DFT results

Compound  Space group  Case  Method  Remark  Result  experiment
Ag₅PS₄Cl₂  Amm2  -  GLLB-SC  -  hole effective mass (harmonic mean over directions) 1.335 mₑ  -
W₅Ge₃  I4/mcm  -  LDA  doubtful: it includes the strain energy of another functional's geometry  ΔE_f 0.13 eV atom⁻¹  -
Sc₂Os₂O₇  Fd-3m  -  r2SCAN  -  crystal density 7.953 g/cm3; mean distance to the closest neighbouring atom 2.043 Å; a 9.908 Å; mean bond length between the Sc site and its 2 nearest neighbours 2.145 Å  -
CoAu₃AgCd₃  P4mm  -  PBE  -  a 4.265 Å; cell parameter along the c axis 7.984 Å; crystal density 12.52 g/cm3; mean distance to the closest neighbouring atom 2.877 Å; shortest Co nearest-neighbour distance 2.804 Å; longest Co bond length in the first coordination shell 3.016 Å  -
InGaAl₂N₄  P-6m2  at 4 GPa  r2SCAN  -  mean atomic volume 11.3 Å³/atom  -
InAlPSb  P3m1  -  PBE  doubtful: the gap is so narrow that the bands may be crossed or inverted  calculated lowest direct band-gap energy E_dir 0.038 eV  -
Co2WTeO8  P2  -  r2SCAN+rVV10  -  calculated energy band gap 0.57 eV  -
Sc₅GaN₆  P-6m2  -  PBEsol  -  hole effective mass (harmonic mean over directions) 0.304 mₑ; VRH shear modulus G 69.25 GPa; isotropic Young's modulus in the Voigt–Reuss–Hill (VRH) scheme 183.1 GPa; ν_H 0.322; polycrystalline P-wave velocity 8.041 km/s  -
CdSn5S6  Pm  -  rVV10  -  ΔE_f -0.60 eV atom⁻¹  -
NaLiNb₂O₆  R3  +1% biaxial strain in the (0001) plane  CHGNet 0.3.0 (machine-learned potential)  -  mean atomic volume 12.2 Å³/atom  -
hexagonal cadmium(II) telluride  -  -  PBEsol  -  mean atomic volume 34.4 Å³/atom  CdTe (F-43m): volume 34.01 Å³/atom (diffraction)
Hf₂Ti₃N₅  C2/m  -  SevenNet-0 (machine-learned potential)  -  mean atomic volume 10.5 Å³/atom  -